Computed values

[r2SCAN+rVV10] Li₃Y₂IrI₄ (R-3m): intermediate-to-minimum plasma frequency ratio = 4.7
[r²SCAN] Li₄Ca₃(CO₃)₅ (R32): density = 2.39 g/cc, cohesive energy per atom = 5.66 eV atom⁻¹
[rev-vdW-DF2] LiSr₃Bi₄I₂ (I4/mmm): density = 6.83 g/cc, D(EF) = 0.273 per eV per atom
[r²SCAN] NaTaMoO6 (R3): calculated Kane energy at the minimum direct band gap = 0.07 eV
[r²SCAN] CsGe₃NbO₉ (R32): atomic volume = 19.1 Å³ per atom
[r²SCAN] PdAu₂ (I4/mmm): atomic volume = 16.6 Å³ per atom
[r²SCAN] CaBeSi (P-6m2): ρ(300 K) for 8 nm × 8 nm wire from r2SCAN = 49.0 μΩ cm
[isotropic Eliashberg theory in r2SCAN] Y₂Sc₄TlPbC₂ (I4/mmm): Tc obtained from the isotropic Eliashberg equations with the r²SCAN functional = 0.0 K
[r²SCAN] RbAlTiO₄ (Cm): density = 2.90 g/cc, ΔE vs. competing phases = 7 meV per atom, cohesive energy per atom = 5.96 eV atom⁻¹
[r2SCAN, from the optical spectrum] BaBeSn₃ (Pm-3m): Drude plasma frequency = 6.36 eV
[r²SCAN] Li2S (Pnma): total (electronic + ionic) dielectric constant = 13.9
[HSE06] InGa₃AsP₃ (Cm): calculated VBM–CBM gap = 1.55 eV
[r2SCAN+rVV10] AcBrF2 (R-3m): magnetization M = 0.00 μB per atom
[DD-r2SCANH with spin-orbit coupling] NaLiZnSe₂ (Amm2): DD-r²SCANH Eg(min. direct) − Eg(fundamental) = 0.02 eV
[r²SCAN] LiAuSe (Cmme): ε∞ = 6.31
[r2SCAN+rVV10] In₂MoS₂ (P-6m2): density = 6.10 g/cc, ΔE vs. competing phases = 16 meV per atom, cohesive energy per atom = 4.07 eV atom⁻¹, D(EF) = 0.22 per eV per atom
[r²SCAN] theta-CuGa2 (P4/mmm): atomic volume = 15.2 Å³ per atom [measured: volume = 15.59 Å³/atom (diffraction)]
[HSE06] Zn2Sb3I (C2/c): atomic volume = 30.1 Å³ per atom
[r²SCAN] HgCd3Se4 (C2/m): ΔHf = -0.53 eV atom⁻¹
[PBEsol] LaBi (Fm-3m): ΔHf = -1.06 eV atom⁻¹ [measured: formation enthalpy = -53 kcal/mol (NaCl type)]
[r²SCAN] Pt₃Al₅Si (C2/c): magnetization M = 0.00 μB per atom
[r2SCAN+rVV10] KPd₂Te₃ (R-3m): ΔHf = -0.59 eV atom⁻¹
[r2SCAN+rVV10] NaGaGeSe₄ (I-4): density = 4.21 g/cc, ΔE vs. competing phases = 24 meV per atom, cohesive energy per atom = 3.42 eV atom⁻¹
[r²SCAN] LaRu4Ir4Ga8 (I4/mmm): ΔHf = -0.52 eV atom⁻¹
[r2SCAN+rVV10] K2TeSe3 (Pnma): magnetization M = 0.00 μB per atom
[a learned potential, Reuss's bound at 300 K, on a structure that the potential relaxed and DFT didn't] Sc₄Hf₃Ga (P-6m2): bulk modulus in the Reuss approximation at 300 K computed with a machine-learned force field = 77 GPa
[HSE06] NbAs₇O₁₃ (R3m): calculated VBM–CBM gap = 5.26 eV
[r2SCAN+rVV10] CsRbPd₂Te₄ (C222₁), temperature: 300: lattice contribution to the c-axis thermal conductivity at 300 K from Boltzmann transport theory at the r2SCAN level = 0.32 W/m·K
[r²SCAN] LiTiIr₂ (P4/mmm): atomic volume = 13.4 Å³ per atom
[r2SCAN+rVV10] Li₂BaMg₂Si₂ (R-3m): density = 2.72 g/cc, ΔE vs. competing phases = -5 meV per atom, cohesive energy per atom = 3.05 eV atom⁻¹, D(EF) = 0.07 per eV per atom
[r2SCAN+rVV10] RbAg₂TaS₄ (I-42m): atomic volume = 24.9 Å³ per atom
[HSE06] GeSi2N4 (Fd-3m): calculated VBM–CBM gap = 4.78 eV